crystal	space group	lab value	theory	remark	result
calcium nitride fluoride	No. 166	-	DFT (r2SCAN)	-	G_H 48.64 GPa; E_Hill 120.0 GPa; elastic tensor component C11 168.4 GPa; elastic tensor component C12 42.90 GPa; elastic tensor component C13 37.18 GPa
AgPdHf2	No. 123	-	MACE-MPA-0 (machine-learned potential)	-	G_H 25.49 GPa; E_Hill 71.59 GPa; elastic tensor component C11 142.6 GPa; elastic tensor component C12 104.3 GPa; elastic tensor component C13 124.8 GPa; elastic tensor component C33 142.8 GPa
HfMoCN	P31m	-	PET-OMAD-S (machine-learned potential)	-	G_H 123.2 GPa; E_Hill 319.5 GPa; elastic tensor component C11 381.6 GPa; elastic tensor component C12 222.2 GPa; elastic tensor component C13 147.4 GPa; elastic tensor component C33 571.5 GPa
Pt2Cd3	P-3m1	-	PET-OMat-S (machine-learned potential)	-	G_H 26.38 GPa; E_Hill 72.81 GPa; elastic tensor component C11 134.3 GPa; elastic tensor component C12 89.57 GPa; elastic tensor component C13 69.26 GPa; elastic tensor component C33 187.2 GPa
Mg2NBr	R-3m	-	DFT (PBEsol)	-	G_H 51.52 GPa; E_Hill 127.7 GPa; elastic tensor component C11 202.8 GPa; elastic tensor component C12 44.51 GPa; elastic tensor component C13 25.83 GPa
AlSc2N3	No. 47	-	PET-OMat-S (machine-learned potential)	-	G_H 154.5 GPa; E_Hill 371.7 GPa; Hill-averaged Poisson ratio 0.203; aggregate compressional wave velocity V_P 10.01 km/s; transverse elastic wave velocity in the polycrystal 6.114 km/s; Debye characteristic temperature from elastic data 913.9 K
ordered Ga0.2Al0.8As	No. 119	-	GFN1-xTB (tight binding)	-	G_H 28.10 GPa; E_Hill 73.63 GPa; Hill-averaged Poisson ratio 0.310; theoretical Vickers hardness (H_v, empirical model) 4.243 GPa; aggregate compressional wave velocity V_P 4.964 km/s; transverse elastic wave velocity in the polycrystal 2.605 km/s
YGeTe	P4/nmm	-	PET-MAD-S 1.6 (machine-learned potential)	-	G_H 36.55 GPa; E_Hill 90.33 GPa; elastic tensor component C11 109.3 GPa; elastic tensor component C12 38.74 GPa; elastic tensor component C13 36.67 GPa; elastic tensor component C33 77.42 GPa
CuPtPd2	No. 123	-	EAM (force field)	-	G_H 57.86 GPa; E_Hill 156.7 GPa; elastic tensor component C11 280.9 GPa; elastic tensor component C12 119.1 GPa; elastic tensor component C13 155.1 GPa; elastic tensor component C33 202.9 GPa
LiBSiS4	No. 82	-	PET-OMAD-S (machine-learned potential)	-	G_H 22.20 GPa; E_Hill 57.31 GPa; elastic tensor component C11 77.48 GPa; elastic tensor component C12 16.19 GPa; elastic tensor component C13 40.48 GPa; elastic tensor component C33 63.35 GPa
Al4SbAsBi2	No. 82	-	MACE-MPA-0 (machine-learned potential)	-	G_H 21.30 GPa; E_Hill 56.11 GPa; elastic tensor component C11 70.55 GPa; elastic tensor component C12 40.64 GPa; elastic tensor component C13 41.60 GPa; elastic tensor component C33 71.44 GPa
CsCl-type CsI	Pm-3m	shear modulus 7.3 GPa (CsCl type), Young's modulus 18 GPa (cubic, polycrystal, 293 K), C11 24.5 GPa (CsCl structure, single crystal, 298 K, adiabatic, ultrasonic), C12 6.5 GPa (CsCl type), C44 6.2 GPa (single crystal, 293 K, ultrasonic), Poisson's ratio 0.255 (298 K, adiabatic, Hill average of single-crystal elastic constants, ultrasonic)	PET-OMAD-S (machine-learned potential)	-	G_H 8.13 GPa; E_Hill 19.92 GPa; elastic tensor component C11 25.14 GPa; elastic tensor component C12 5.59 GPa; elastic tensor component C44 7.18 GPa; Hill-averaged Poisson ratio 0.226
ordered Hf0.5Ti0.5Ni2	No. 216	-	PET-OMat-S (machine-learned potential)	-	G_H 73.02 GPa; E_Hill 193.0 GPa; elastic tensor component C11 259.5 GPa; elastic tensor component C12 140.9 GPa; elastic tensor component C44 83.89 GPa; Hill-averaged Poisson ratio 0.322
EuSnSeTe	R-3m	-	PET-OMat-S (machine-learned potential)	-	G_H 20.48 GPa; E_Hill 52.55 GPa; elastic tensor component C11 65.14 GPa; elastic tensor component C12 23.53 GPa; elastic tensor component C13 32.13 GPa; elastic tensor component C33 56.67 GPa
SnAg2Sb	No. 160	-	MACE-MPA-0 (machine-learned potential)	-	G_H 5.42 GPa; E_Hill 15.67 GPa; elastic tensor component C11 55.36 GPa; elastic tensor component C12 46.74 GPa; elastic tensor component C13 43.38 GPa; elastic tensor component C33 65.68 GPa
TlCsI2	No. 160	-	DFT (PBEsol)	-	G_H 5.04 GPa; E_Hill 13.44 GPa; elastic tensor component C11 16.98 GPa; elastic tensor component C12 10.57 GPa; elastic tensor component C13 11.60 GPa
HgZnCd4Se6	No. 1	-	DFT (PBEsol)	-	G_H 16.83 GPa; E_Hill 45.71 GPa; maximum phonon frequency at Γ (simulation cell) 201.0 1/cm; alloy formation enthalpy from the Cc parent compounds Cd2HgSe3 and Cd2ZnSe3 3.122 meV/atom; Hill-averaged Poisson ratio 0.358; aggregate compressional wave velocity V_P 3.544 km/s
Zn4S2SeTe	No. 156	-	PET-OMat-S+D3(BJ) (machine-learned potential)	-	G_H 25.05 GPa; E_Hill 66.27 GPa; elastic tensor component C11 97.24 GPa; elastic tensor component C12 46.81 GPa; elastic tensor component C13 38.94 GPa; elastic tensor component C33 117.4 GPa
MoIn2SbO8	Cmmm	-	DFT (PBEsol)	not the ground state	G_H 78.65 GPa; E_Hill 205.9 GPa; highest spin moment of any atom 0.498 Bohr magnetons; Hill-averaged Poisson ratio 0.309; aggregate compressional wave velocity V_P 6.607 km/s; transverse elastic wave velocity in the polycrystal 3.473 km/s
HfSiO4	I41/amd	Young's modulus 297 GPa (powder, nanoindentation)	DFT (r2SCAN)	-	G_H 117.8 GPa; E_Hill 304.2 GPa; elastic tensor component C11 460.8 GPa; elastic tensor component C12 74.09 GPa; elastic tensor component C13 158.6 GPa
NaAlSnSe4	I-4	-	PET-OMat-S (machine-learned potential)	-	G_H 9.36 GPa; E_Hill 23.91 GPa; elastic tensor component C11 30.64 GPa; elastic tensor component C12 9.45 GPa; elastic tensor component C13 14.59 GPa; elastic tensor component C33 22.58 GPa
MoW2Si	No. 40	-	DFT (PBEsol)	-	G_H 145.9 GPa; E_Hill 374.3 GPa; Hill-averaged Poisson ratio 0.282; aggregate compressional wave velocity V_P 5.865 km/s; transverse elastic wave velocity in the polycrystal 3.229 km/s; Debye characteristic temperature from elastic data 438.5 K
Hg2SiTe4	No. 121	-	PET-MAD-S 1.6 (machine-learned potential)	-	G_H 11.62 GPa; E_Hill 30.16 GPa; elastic tensor component C11 35.32 GPa; elastic tensor component C12 14.68 GPa; elastic tensor component C13 22.75 GPa; elastic tensor component C33 34.36 GPa
Zn2Y3Sr	No. 123	-	PET-OMAD-S (machine-learned potential)	-	G_H 22.06 GPa; E_Hill 55.06 GPa; elastic tensor component C11 66.10 GPa; elastic tensor component C12 20.75 GPa; elastic tensor component C13 25.95 GPa; elastic tensor component C33 51.37 GPa